Simulation summary

Compound	Symmetry	System	Method	Result	experimental value
TlScO3	Ibca	compare: mixture	LDA against the same mixture relaxed again	E(compound) − E(competing-phase mixture) in DFT-LDA 71 meV/atom	-
Ga3AlO6 (gallium aluminum oxide)	No. 11	-	HSE	calculated bandgap 4.59 eV	Al0.5Ga1.5O3 (alloy, monoclinic beta, C2/m): band gap = 5.15 eV (film, XPS energy loss onset)